Calculated properties

Task: estimate the r²SCAN result for tetragonal CaAl₄ [I4/mmm].
Answer: E_form -0.22 eV/atom

Q: What does r²SCAN give for hexagonal Ba₃CaIr₂O₉ [P6₃/mmc]?
A: The E_form is -2.20 eV/atom.

Task: estimate the HSE06 result for LaMnSi [P4/nmm].
Answer: E_form -0.60 eV/atom

Q: What does r2SCAN+rVV10 give for monoclinic CaPb₂WO₆ [P2₁/c]?
A: The E_form is -2.22 eV/atom.

Task: estimate the r2SCAN+rVV10 result for monoclinic PuCl₅ [C2/c].
Answer: E_form -1.72 eV/atom

Task: estimate the HSE06 result for monoclinic Cs₂GeTe₃ [C2/m].
Answer: E_form -0.78 eV/atom

Task: estimate the r2SCAN+U result for tetragonal Ba₄La₄Cu₄Ti₄O₂₃ [P4/mmm].
Answer: E_form -2.93 eV/atom

Task: estimate the r²SCAN result for triclinic Ca₁₅Hf₂Ti₁₃Tc₂O₄₈ [P1].
Answer: E_form -3.31 eV/atom

Q: What does r2SCAN+rVV10 give for orthorhombic SrLaCuSe₃ [Pnma]?
A: The E_form is -1.83 eV/atom.

Task: estimate the r2SCAN+rVV10 result for Mg4N2S [Fd-3m].
Answer: E_form -1.17 eV/atom

Task: estimate the r²SCAN result for triclinic Sr₇Pt₇ScGaF₄₈ [P1].
Answer: E_form -2.69 eV/atom

Q: What does r2SCAN+rVV10 give for triclinic GdIn₆GaSe₂₀ [P1]?
A: The E_form is -0.55 eV/atom.

Q: What does r2SCAN+rVV10 give for monoclinic Ag₈Cd₃MnSn₃SiTe₁₂S₄ [Pm]?
A: The E_form is -0.26 eV/atom.

Task: estimate the r²SCAN result for monoclinic AlNb(P₂O₇)₂ [P2₁].
Answer: E_form -2.59 eV/atom

Task: estimate the r²SCAN result for UAl3 [P63/mmc].
Answer: E_form -0.26 eV/atom
Experimentally, UAl3 (Pm-3m) has a formation enthalpy of -108.4 kJ/mol (298 K, adiabatic calorimetry).

Task: estimate the r²SCAN result for MgCr2Pt8Cu [P4/mmm].
Answer: E_form -0.41 eV/atom